{"formula": "Pb2ZrSnO6", "sg": "Fm-3m", "case": "on the lattice of Ba2ZrSnO6", "xc": "LDA", "theoretical minimum vertical band gap [eV]": 2.449}
{"formula": "monoclinic NbO₄Y", "sg": "P2₁", "xc": "PBEsol", "theoretical minimum vertical band gap [eV]": 2.899, "experiment": "NbO4Y (C2/c): optical gap 4.4 eV (at an unstated temperature, from Tauc plots of transmittance, on a single crystal)"}
{"formula": "HfGeO4", "sg": "P-4m2", "xc": "PBEsol", "theoretical minimum vertical band gap [eV]": 1.151}
{"formula": "tetragonal O₆PbSnTi₂", "sg": "P4/mmm", "xc": "PBE+rVV10L", "theoretical minimum vertical band gap [eV]": 1.012}
{"formula": "Ge₂SSe", "case": "two-dimensional crystal, +2% in-plane biaxial strain", "xc": "r²SCAN+rVV10", "theoretical minimum vertical band gap [eV]": 1.398}
{"formula": "tetragonal GeS₄Si", "sg": "I4̄", "xc": "GW (G0W0@PBE)", "theoretical minimum vertical band gap [eV]": 4.020}
{"formula": "rhombohedral CdO₆Si₂Zn", "sg": "R3", "case": "(0001) biaxial strain, ε = +4.5%", "xc": "PBE+D3(BJ)", "theoretical minimum vertical band gap [eV]": 2.590}
{"formula": "rhombohedral AlGa₃P₅Tl", "sg": "R3m", "xc": "PBEsol0", "theoretical minimum vertical band gap [eV]": 1.954}
{"formula": "rhombohedral In₂LaLuO₆", "sg": "R32", "case": "in the LaBiIn₂O₆ lattice", "xc": "HSE06", "theoretical minimum vertical band gap [eV]": 4.024}
{"formula": "Sn2GeSi3N8", "sg": "Pm", "xc": "HSE06@PBE", "theoretical minimum vertical band gap [eV]": 3.186}
{"formula": "rock-salt BaTe", "sg": "Fm3̄m", "xc": "GW (G0W0@PBE)", "theoretical minimum vertical band gap [eV]": 3.093}
{"formula": "YGaN2", "sg": "P3m1", "case": "on the lattice of InGaN2", "xc": "HSEsol", "theoretical minimum vertical band gap [eV]": 2.951}
{"formula": "Sc5In2N7", "sg": "C2/m", "case": "-2.25% biaxial strain in the (001) plane, other dimensions held", "xc": "r²SCAN", "theoretical minimum vertical band gap [eV]": 1.203}
{"formula": "In5P2As2Sb", "sg": "I-4m2", "xc": "HSE06+D3(BJ)", "theoretical minimum vertical band gap [eV]": 0.585}
{"formula": "Ba2OS", "sg": "R-3m", "case": "+2% biaxial strain in the (0001) plane", "xc": "LDA", "theoretical minimum vertical band gap [eV]": 1.954}
{"formula": "monoclinic As₂Ge₂S₂Te₃", "sg": "Cm", "xc": "r²SCAN", "theoretical minimum vertical band gap [eV]": 0.371}
{"formula": "trigonal CdPbS₂", "sg": "P3m1", "case": "1.5 GPa", "xc": "GLLB-SC", "theoretical minimum vertical band gap [eV]": 3.073}
{"formula": "monoclinic Ge₃PbTe₄", "sg": "Cm", "xc": "WC", "theoretical minimum vertical band gap [eV]": 0.629}
{"formula": "cubic K2TeBr6", "sg": "Fm-3m", "xc": "PBE0@PBE", "theoretical minimum vertical band gap [eV]": 3.534}
{"formula": "cubic AsNa₃Se₄", "sg": "I4̄3m", "xc": "HSE06+D3(BJ)", "theoretical minimum vertical band gap [eV]": 1.354}
{"formula": "rhombohedral O₃Sc₂", "sg": "R3̄", "xc": "r²SCAN", "theoretical minimum vertical band gap [eV]": 4.724, "experiment": "O3Sc2 (Ia-3): band gap 6.3 eV"}
{"formula": "Si3Ge2Sn", "sg": "Imm2", "case": "-0.8% uniaxial strain along [100]", "xc": "PBE0", "remark": "doubtful: the step to a band edge, which was taken from another method's bands, may not hold here", "theoretical minimum vertical band gap [eV]": 1.615}
{"formula": "Br₂Ti", "case": "two-dimensional crystal", "xc": "r²SCAN", "theoretical minimum vertical band gap [eV]": 0.477}
{"formula": "SnS2", "case": "sheet, +3% biaxial strain in its plane", "xc": "PBE0@PBE", "theoretical minimum vertical band gap [eV]": 3.445}